1. orthorhombic TaO2 (Pbca): GW (G0W0@HSE06) calculated E_g 0.7 eV; vs expt.: TaO2 (P42/mnm): band gap 0.3 eV (film, spectroscopic ellipsometry)
2. orthorhombic YbNiGe (Pnma): HSE06 calculated E_g 0.0 eV
3. monoclinic YHfF7 (P21): HSE06 calculated E_g 9.2 eV
4. monoclinic Rh6B3As (P21/m): HSE06 calculated E_g 0.0 eV
5. orthorhombic SrLa3Ni2O8 (Amm2): HSE06 calculated E_g 1.4 eV
6. V3O4F2 (P-1): HSE06 calculated E_g 1.8 eV
7. CaRhPtGa2 (P4/nmm): r2SCAN calculated E_g 0.0 eV
8. monoclinic Rb2PaNp2Se6 (C2/m): r²SCAN+rVV10 calculated E_g 0.7 eV